Calculated properties

optB88-vdW gives MoSSe in P-3m1 a second-order elastic constant C33 of 49.26 GPa, a second-order elastic constant C44 of 12.39 GPa and a Hill-averaged Poisson ratio of 0.240. LDA gives wurtzite BP in P63mc a second-order elastic constant C33 of 482.2 GPa, a second-order elastic constant C44 of 137.8 GPa, a Hill-averaged Poisson ratio of 0.138, an empirically estimated Vickers hardness of 25.54 GPa, a polycrystalline longitudinal elastic wave velocity v_l of 11.47 km s⁻¹ and a polycrystalline shear wave velocity of 7.435 km s⁻¹. In experiments on BP (F-43m), the Poisson's ratio is 0.15 (polycrystal, derived from nanoindentation modulus and X-ray bulk modulus) and the Knoop hardness is 3200 kgf/mm², or 31.38 GPa (100 g load). PBE gives PbSi2CGe2 in P3m1, no. 156 a second-order elastic constant C33 of 162.0 GPa and a second-order elastic constant C44 of 42.82 GPa. PBEsol gives Li4PCl in R-3m, no. 166 a second-order elastic constant C33 of 35.83 GPa and a second-order elastic constant C44 of 12.11 GPa. PBE predicts that Ga2ScAlO6 in R3, no. 146 has a second-order elastic constant C33 of 297.4 GPa, a second-order elastic constant C44 of 79.62 GPa, a Hill-averaged Poisson ratio of 0.300, a polycrystalline longitudinal elastic wave velocity v_l of 7.857 km s⁻¹, a polycrystalline shear wave velocity of 4.198 km s⁻¹ and a Debye temperature Θ_D from the average sound velocity of 644.3 K. LDA predicts that rutile hafnium oxide (remark: doubtful) has a second-order elastic constant C33 of 516.0 GPa. r2SCAN gives LuIn2GaO6 in P-6m2 a second-order elastic constant C33 of 256.3 GPa, a second-order elastic constant C44 of 69.87 GPa, a Hill-averaged Poisson ratio of 0.344, a polycrystalline longitudinal elastic wave velocity v_l of 5.819 km s⁻¹, a polycrystalline shear wave velocity of 2.837 km s⁻¹ and a Debye temperature Θ_D from the average sound velocity of 405.9 K. RPBE gives KMgP in P4/nmm, no. 129 a second-order elastic constant C33 of 32.92 GPa, a second-order elastic constant C44 of 14.61 GPa, a Hill-averaged Poisson ratio of 0.206, a polycrystalline longitudinal elastic wave velocity v_l of 5.106 km s⁻¹, a polycrystalline shear wave velocity of 3.107 km s⁻¹ and a Debye temperature Θ_D from the average sound velocity of 342.7 K. PBE+D3(BJ) gives 1T-tin diselenide in P-3m1, no. 164 a second-order elastic constant C33 of 30.86 GPa and a second-order elastic constant C44 of 10.77 GPa. PBEsol gives 9R Li in R-3m a second-order elastic constant C33 of 29.23 GPa, a second-order elastic constant C44 of 5.09 GPa and a polycrystalline longitudinal elastic wave velocity v_l of 5.879 km s⁻¹. In experiments on Li (cubic, Im-3m), the longitudinal speed of sound is 5.868 km/s (0 K). r2SCAN predicts that wurtzite InP in P63mc has a second-order elastic constant C33 of 136.7 GPa, a second-order elastic constant C44 of 28.60 GPa, a Hill-averaged Poisson ratio of 0.285, an empirically estimated Vickers hardness of 5.200 GPa, a polycrystalline longitudinal elastic wave velocity v_l of 4.931 km s⁻¹ and a polycrystalline shear wave velocity of 2.705 km s⁻¹. In the lab, InP (F-43m) shows a Poisson's ratio of 0.292 (isotropic average of measured elastic constants) and a longitudinal speed of sound of 5.13 km/s. In the lab, InP (zinc blende, F-43m) shows a microindentation hardness of 430 kgf/mm² (20 g load, PMT-3 microhardness tester). In the lab, InP (zincblende, F-43m) shows a transverse speed of sound of 3.103 km/s (300 K, one of two shear modes). r2SCAN gives Rh3Si2Se2 in R-3m a second-order elastic constant C33 of 263.4 GPa, a second-order elastic constant C44 of 62.42 GPa, a Hill-averaged Poisson ratio of 0.289, a polycrystalline longitudinal elastic wave velocity v_l of 5.360 km s⁻¹, a polycrystalline shear wave velocity of 2.918 km s⁻¹ and a Debye temperature Θ_D from the average sound velocity of 383.4 K. PBE gives argutite (germanium dioxide) (remark: doubtful) a second-order elastic constant C33 of 500.9 GPa, a second-order elastic constant C44 of 129.5 GPa, a Hill-averaged Poisson ratio of 0.248, a polycrystalline longitudinal elastic wave velocity v_l of 7.839 km s⁻¹, a polycrystalline shear wave velocity of 4.537 km s⁻¹ and a Debye temperature Θ_D from the average sound velocity of 701.6 K. As measured, it has a C33 of 599.4 GPa (rutile structure, 298 K), a C44 of 161.5 GPa (rutile structure, 298 K), a Poisson's ratio of 0.256 (rutile, 293 K, Hill average of single-crystal elastic constants, ultrasonic pulse), a longitudinal speed of sound of 8.56 km/s (rutile, 293 K, Hill average of single-crystal elastic constants, ultrasonic pulse), a transverse speed of sound of 4.85 km/s (rutile, polycrystal) and a Debye temperature of 773.3 K (rutile, 293 K, from elastic constants, Hill average of single-crystal elastic constants, ultrasonic pulse). PBEsol predicts that SrCd2F6 in P-3m1, no. 164 has a second-order elastic constant C33 of 132.5 GPa, a second-order elastic constant C44 of 40.02 GPa, a Hill-averaged Poisson ratio of 0.357, a polycrystalline longitudinal elastic wave velocity v_l of 4.854 km s⁻¹, a polycrystalline shear wave velocity of 2.290 km s⁻¹ and a Debye temperature Θ_D from the average sound velocity of 318.9 K. PBE predicts that trigonal Se in P3221 has a second-order elastic constant C33 of 70.62 GPa, a second-order elastic constant C44 of 11.78 GPa and a Hill-averaged Poisson ratio of 0.224. Experimentally, it has a C33 of 74.1 GPa, a C44 of 18.3 GPa (at room temperature, on a single crystal) and a Poisson's ratio of 0.27 (trigonal, isotropic value calculated from elastic data). PBEsol predicts that Ge5Si in P-3m1, no. 164 has a second-order elastic constant C33 of 158.9 GPa, a second-order elastic constant C44 of 47.13 GPa, a Hill-averaged Poisson ratio of 0.210, an empirically estimated Vickers hardness of 7.917 GPa, a polycrystalline longitudinal elastic wave velocity v_l of 5.419 km s⁻¹ and a polycrystalline shear wave velocity of 3.284 km s⁻¹. PBE+D3(BJ) gives germanium disulfide-II a second-order elastic constant C33 of 50.26 GPa, a second-order elastic constant C44 of 32.43 GPa, a Hill-averaged Poisson ratio of 0.226, a polycrystalline longitudinal elastic wave velocity v_l of 3.790 km s⁻¹, a polycrystalline shear wave velocity of 2.256 km s⁻¹ and a Debye temperature Θ_D from the average sound velocity of 261.9 K. When GeS2 (amorphous) is measured, the Debye temperature is 170 K (low-temperature limit). PBE gives Ge3C in P63mc a second-order elastic constant C33 of 205.3 GPa and a second-order elastic constant C44 of 49.77 GPa. r2SCAN+rVV10 gives MgPbO2 in P4mm a second-order elastic constant C33 of 11.52 GPa and a second-order elastic constant C44 of 2.28 GPa. PBEsol gives Ru4GeSi3 in R3, no. 146 a second-order elastic constant C33 of 399.6 GPa, a second-order elastic constant C44 of 96.10 GPa, a Hill-averaged Poisson ratio of 0.296, a polycrystalline longitudinal elastic wave velocity v_l of 6.400 km s⁻¹, a polycrystalline shear wave velocity of 3.447 km s⁻¹ and a Debye temperature Θ_D from the average sound velocity of 484.8 K. GFN1-xTB (tight binding) predicts that hexagonal diamond silicon has a second-order elastic constant C33 of 171.2 GPa, a second-order elastic constant C44 of 34.60 GPa, a Hill-averaged Poisson ratio of 0.271, an empirically estimated Vickers hardness of 6.768 GPa, a polycrystalline longitudinal elastic wave velocity v_l of 8.208 km s⁻¹ and a polycrystalline shear wave velocity of 4.601 km s⁻¹. In experiments on Si (Fd-3m), the transverse speed of sound is 5420 m/s (average value). In experiments on Si (cubic, Fd-3m), the Knoop hardness is 1150 kgf/mm² (298 K). In experiments on Si (diamond cubic, Fd-3m), the Poisson's ratio is 0.28 (300 K, (100) orientation). In experiments on Si (diamond structure, Fd-3m), the longitudinal speed of sound is 8.433 km/s. PBE predicts that Cd2ZnS3 in P3m1, no. 156 has a second-order elastic constant C33 of 105.8 GPa, a second-order elastic constant C44 of 17.44 GPa, a Hill-averaged Poisson ratio of 0.342, a polycrystalline longitudinal elastic wave velocity v_l of 4.354 km s⁻¹, a polycrystalline shear wave velocity of 2.136 km s⁻¹ and a Debye temperature Θ_D from the average sound velocity of 247.3 K. PBEsol gives SiGe3 in P-4m2 a second-order elastic constant C33 of 126.1 GPa, a second-order elastic constant C44 of 64.77 GPa, a Hill-averaged Poisson ratio of 0.212, an empirically estimated Vickers hardness of 8.007 GPa, a polycrystalline longitudinal elastic wave velocity v_l of 5.594 km s⁻¹ and a polycrystalline shear wave velocity of 3.381 km s⁻¹. GFN1-xTB (tight binding) predicts that wurtzite silver bromide has a second-order elastic constant C33 of 50.76 GPa, a second-order elastic constant C44 of 4.96 GPa, a Hill-averaged Poisson ratio of 0.427, a polycrystalline longitudinal elastic wave velocity v_l of 3.020 km s⁻¹, a polycrystalline shear wave velocity of 1.076 km s⁻¹ and a Debye temperature Θ_D from the average sound velocity of 115.1 K. Measurements on AgBr (Fm-3m) find a longitudinal speed of sound of 3.06 km/s (low temperature, LA phonon velocity near zone centre) and a Debye temperature of 140 K (calorimetric, fit at T near theta/2). Measurements on AgBr (rock salt, Fm-3m) find a Poisson's ratio of 0.399 (single crystal, 300 K, Hill average of measured single-crystal constants, ultrasonic pulse).